Formula	Symmetry	System	Theory	Result	measured
H$_{2}$InZr$_{2}$	I4/mmm, #139	-	r2SCAN meta-GGA	ρ(300 K) for 8 nm × 8 nm wire from r2SCAN 53.7 micro-ohm cm	-
CuK$_{2}$NbSe$_{4}$	Fddd, #70	-	r2SCAN+rVV10	static dielectric constant κ 8.1	-
anti-NiAs-type HMo	-	-	r2SCAN meta-GGA	net magnetization 0.00 μB/atom	-
AgNbS$_{2}$	R3m, #160	-	r2SCAN meta-GGA	calculated band-gap energy 0.00 eV	-
PdRh$_{2}$U	P4/mmm, #123	-	r2SCAN meta-GGA	largest atom-resolved magnetic moment 1.29 Bohr magnetons; saturation magnetic polarisation J$_{s}$ 0.12 T; absolute value of the spin polarization at E$_{F}$ 76 %; magnetic energy difference ΔE = E$_{other}$ − E$_{FM}$ (lowest-energy other order) 8 meV per magnetic atom	-
chromic sulfide	R$\bar{3}$c, #167	-	r2SCAN+rVV10	hole effective mass in the heaviest direction 1.12 m₀; splitting between the top two valence bands at the VBM 0.36 eV; minimum interband spacing to the next-higher band over near-edge electron states 0.00 eV; minimum VB1–VB2 splitting over states near the VBM 0.28 eV	-
double perovskite Ba$_{2}$O$_{6}$ScTa	Fm$\bar{3}$m, #225	temperature: 300	r2SCAN meta-GGA	lattice thermal conductivity along the c axis at 300 K (BTE, r2SCAN) 7.82 W/m·K	-
antimonyl bromide	C2/m, #12	-	the Bethe-Salpeter equation (on r2SCAN's bands)	BSE binding energy of the lowest singlet exciton 0.291 eV; energy of the first bright exciton relative to the lowest singlet exciton 0.000 meV	-
Mo$_{2}$PaTa	Fm$\bar{3}$m, #225	-	PBEsol, fully quasi-harmonic	mean linear thermal expansion coefficient at 300 K (full QHA, PBEsol) 8.2 10⁻⁶/K	-
BrIMg	R3m, #160	-	rev-vdW-DF2	calculated band-gap energy 3.09 eV	-
GaNbO$_{6}$Sr$_{2}$	I4/m, #87	-	r2SCAN meta-GGA	electronic part of the relative permittivity at the r²SCAN level 4.39	-
AuLi$_{3}$S$_{2}$	R$\bar{3}$c, #167	-	r2SCAN+rVV10	average volume per atom 17.0 Å³/atom	AuLi3S2 (Ibam): volume = 17.04 Å³/atom (153 K, diffraction)
Cl$_{6}$Rb$_{2}$Se	Fm$\bar{3}$m, #225	-	r2SCAN+rVV10	average electron effective mass 0.55 m₀	-
phosphoryl tribromide	R3m, #160	-	r2SCAN+rVV10	average volume per atom 30.3 Å³/atom	POBr3 (Pnma): volume = 29.13 Å³/atom (diffraction)
La$_{2}$N	R$\bar{3}$m, #166	-	r2SCAN meta-GGA	D$_{calc}$ 6.07 g/cm3; E$_{compound}$ − E$_{competing}$ phases 25 meV per atom; cohesion energy 5.23 eV/atom; density of states at the Fermi level 0.48 per eV per atom	-
Na2PdBr4	C2/m	-	r2SCAN meta-GGA	electronic part of the relative permittivity at the r²SCAN level 3.58	-